Calculated properties

* orthorhombic Mg₂MnSe₃ (Imm2), moments aligned in the same direction: hybrid DFT (HSE06) highest spin moment of any atom 4.475 μB
* orthorhombic MgMnO₃ (Cmcm): LDA+U (remark: not the ground state) highest spin moment of any atom 2.750 μB [experimental value: MgMnO3 (R-3): ordered moment = 2.527 μB (for Mn, 3 K, powder neutron diffraction)]
* tetragonal BaCrS₂ (P4/nmm), moments aligned in the same direction: hybrid DFT (HSE06) highest spin moment of any atom 3.546 μB
* NaNdSe2 (R-3m): DFT (r2SCAN) highest spin moment of any atom 3.069 μB
* hexagonal thallium cobalt trichloride (TlCoCl₃) (P6₃/mmc), up-up-down-down magnetic structure: DFT (LDA) highest spin moment of any atom 2.297 μB, energy relative to the state initialized with parallel spins 21.24 meV per Co atom
* tetragonal YbMn₂Pb₂ (I4/mmm): DFT-PBEsol (remark: not the ground state; 4f moments left out) highest spin moment of any atom 2.763 μB
* defect chalcopyrite manganese gallium selenide, +0.5% uniaxial strain parallel to [001]: DFT (r2SCAN) highest spin moment of any atom 4.382 μB, median of the energy distribution of optical transitions 5.419 eV, energy relative to the unstrained structure 0.067 meV/atom, applied uniaxial stress (σ > 0 for tension) 0.157 GPa [experimental value: unstrained MnGa2Se4 (I-4): ordered moment = 4.8 μB (for Mn, neutron powder diffraction at 4.2 and 3 K)]
* cubic K₂LiNiF₆ (Fm3̄m): DFT (r2SCAN) highest spin moment of any atom 2.140 μB
* MnGe4Te5 (I4): HISS (remark: not the ground state) highest spin moment of any atom 4.730 μB
* monoclinic FeTaNbO₆ (Cm), collinear up-up-down state: DFT-PBEsol highest spin moment of any atom 3.532 μB, total energy with respect to the ferromagnetically initialised state 9.428 meV per Fe atom
* monoclinic lead manganese tungstate (Pb₂MnWO₆) (C2/m), moments aligned in the same direction: hybrid DFT (HSE06) highest spin moment of any atom 4.549 μB
* trigonal Pb₂NiF₆ (P3̄m1), in the Ba₂NiF₆ lattice: DFT (r2SCAN) highest spin moment of any atom 1.739 μB
* tetragonal BaYFe₂O₅ (P4/mmm): PBEsol+SOC highest spin moment of any atom 3.005 μB, highest atom-resolved orbital moment mL in absolute value 0.037 μB
* rhombohedral Ba₆Ni₅O₁₅ (R32): DFT-PBEsol highest spin moment of any atom 1.532 μB
* trigonal WV₂S₂Se₄ (P3m1), +4.5% [112̄0]/[11̄00] shear strain: r2SCAN+D3(BJ) highest spin moment of any atom 1.091 μB, energy relative to the unstrained structure 7.727 meV/atom, shear stress τ 2.741 GPa
* cubic SrMnIn₃ (Pm3̄m), +2% strain along the [001] axis, no transverse cell relaxation: r2SCAN+rVV10 highest spin moment of any atom 3.254 μB
* Cu2NiO2 (C2/c), spins up-up-down-down: DFT-PBEsol highest spin moment of any atom 1.283 μB, relative energy E_rel (ferromagnetic start = 0) 16.82 meV per Ni atom
* trigonal SrFeRuO₆ (P312): DFT-PBEsol (remark: doubtful) highest spin moment of any atom 1.700 μB
* monoclinic Ca₂CuF₈ (C2/m), +2% (010) biaxial strain: DFT-PBEsol highest spin moment of any atom 0.500 μB, energy relative to the unstrained structure 4.242 meV/atom, average in-plane normal stress (+ tensile, − compressive) 3.119 GPa
* monoclinic H₄MnO₂Cl₂ (C2/m), -1.5% uniaxial strain parallel to [001]: hybrid DFT (HSE06) (remark: not the ground state) highest spin moment of any atom 4.590 μB
* orthorhombic lanthanum chromite: DFT (r2SCAN) (remark: not the ground state) highest spin moment of any atom 2.792 μB [experimental value: ordered moment = 2.49 μB (powder, for Cr, neutron diffraction)]
* RbCrSnSe4 (P1): LDA+U highest spin moment of any atom 3.318 μB
* trigonal BaMnOsO₆ (P312), -3% (0001) biaxial strain: DFT (r2SCAN) highest spin moment of any atom 2.808 μB, energy relative to the unstrained structure 20.77 meV/atom, average in-plane normal stress (+ tensile, − compressive) -7.689 GPa
* C12H20CoN2O12 (C2/m), at 1.5 GPa: vdW-DF-C09 highest spin moment of any atom 2.645 μB
* NiTiSb2O8 (Cmmm): hybrid DFT (HSE06) highest spin moment of any atom 1.739 μB
* tetragonal SrLa₂FeO₅ (I4/mcm): DFT (r2SCAN) highest spin moment of any atom 3.500 μB
* tetragonal Sr₃TiFe₂O₉ (P4/mmm), -1.6% uniaxial strain parallel to [110]: hybrid DFT (HSE06) highest spin moment of any atom 3.680 μB
* cubic Ba₂RuBiO₆ (Fm3̄m): r2SCAN+rVV10 (remark: not the ground state) highest spin moment of any atom 2.101 μB
* orthorhombic LiMgFeO₃ (Imm2): rSCAN highest spin moment of any atom 4.034 μB
* rhombohedral Fe₂AsI (R3m), at p = 6 GPa: hybrid DFT (HSE06) (remark: doubtful) highest spin moment of any atom 3.128 μB
* PdNiF6 (R-3), spins up-up-down-down: hybrid DFT (HSE06) highest spin moment of any atom 1.742 μB, relative energy E_rel (ferromagnetic start = 0) -3.802 meV per Ni atom
* monoclinic ZrTiMoO₆ (Cm): DFT-PBEsol highest spin moment of any atom 1.406 μB